Calculated properties

Sr3Ta2O8 [R-3m] by DFT-PBEsol (remark: doubtful) => directionally averaged hole effective mass (harmonic mean) 2.143 mₑ
Ba2CaTaSe6 [C2/m, no. 12] by DFT-PBEsol => Debye characteristic temperature from elastic data 192.2 K
LaPt2Ag3 [P6/mmm] by r2SCAN+rVV10 => formation energy per atom -0.46 eV per atom
Cd2Zn2Se3Te [Pm, no. 6], [001]–[010] shear strain: +4.5% by hybrid DFT (HSE06) => calculated direct band gap 1.596 eV, E(ε) − E(0) 3.359 meV atom⁻¹, σ_shear 0.868 GPa
WSnPtS6 [Cm, no. 8] by rVV10 => formation energy per atom -0.47 eV per atom
Y3ScCu4Si4 [C2/m] by BEEF-vdW (remark: doubtful: the cell and its end members may not have kept one structure) => alloy formation enthalpy from the P63/mmc parent compounds YCuSi and ScCuSi 10.25 meV atom⁻¹
ordered LaMg0.5Cd0.5 [P4/mmm, no. 123] by hybrid DFT (HSE06) => formation energy per atom -0.27 eV per atom
Cs2Rb2BeP2 [R-3m, no. 166] by DFT (r2SCAN) => average volume per atom 38.7 Å³ per atom
AgAlSe2 [P3m1, no. 156], biaxial ε∥ = -1%, (0001) plane by B3PW91 => calculated electronic band gap 2.05 eV; vs experiment: unstrained AgAlSe2 (chalcopyrite, I-42d): band gap 2.55 eV
3R-GaSe, [11-20]–[1-100] shear strain: +1.5% by evGW@r2SCAN => calculated electronic band gap 2.37 eV; vs experiment: unstrained GaSe (R3m): band gap 2.0 eV
LaCu4In [F-43m] by WC => formation energy per atom -0.22 eV per atom
Mn3V2O8 [P-1] by DFT-PBEsol => net magnetic moment μ 1.15 Bohr magnetons per atom